First-principles data

| Crystal | Space group | System | Theory | Result | measured |
|---|---|---|---|---|---|
| monoclinic In2Si2O7 (indium disilicate) | P2_1/c, #14 | - | DD-r2SCANH | calculated min. direct gap 6.461 eV | - |
| tetragonal AlNaSiSe4 | I-4, #82 | constrained to the AgAlSiSe4 lattice | HSE12 | calculated min. direct gap 4.194 eV | - |
| SrPb4Se5 | Immm | on the lattice of SrSn4Se5 | HSE06 hybrid DFT | calculated min. direct gap 1.239 eV | - |
| trigonal Sc2O2S (scandium oxysulfide) | P-3m1, #164 | under uniaxial strain of -3% in the [0001] direction | DSH | calculated min. direct gap 4.480 eV | - |
| trigonal SnO2 (tin dioxide) | P-3m1, #164 | - | DD-r2SCANH | calculated min. direct gap 5.025 eV | SnO2 (P42/mnm): band gap 3.5 eV (n-type electrode) |
| In4GaPAs4 | R3m | +1.5% biaxial strain in the (0001) plane | LAK | calculated min. direct gap 0.477 eV | - |
| tetragonal Al2GaAs2Sb | I-4m2, #119 | under uniaxial strain of +2.25% in the [100] direction | DFT (PBEsol) | calculated min. direct gap 0.771 eV | - |
| rock-salt barium oxide | - | +1% (110) biaxial strain, out-of-plane dimension fixed | DD-r2SCANH | calculated min. direct gap 4.218 eV | unstrained BaO (NaCl type, Fm-3m): smallest direct gap 3.98 eV (single crystal, 2 K, direct gap at X point) |
| trigonal Ca3S2Te | P-3m1, #164 | -2.25% biaxial strain parallel to (0001) | DD-r2SCANH | calculated min. direct gap 3.220 eV | - |
| Mg2Zn3SSe4 | R3m | +0.8% biaxial strain in the (10-10) plane | HSE06 hybrid DFT | calculated min. direct gap 2.551 eV; E_strain 0.950 meV per atom; average in-plane stress (σxx + σyy)/2 (tensile > 0) 0.796 GPa | - |
| Cu2CdSiSe4 | Pmn21 | - | DD-PBE0 | calculated min. direct gap 1.310 eV | - |
| tetragonal ordered Mg0.5Zn0.5O | P-4m2, #115 | under uniaxial strain of -2% in the [001] direction | B3LYP | calculated min. direct gap 4.126 eV | Mg0.5Zn0.5O (alloy, P63mc): band gap 4.5 eV (film) |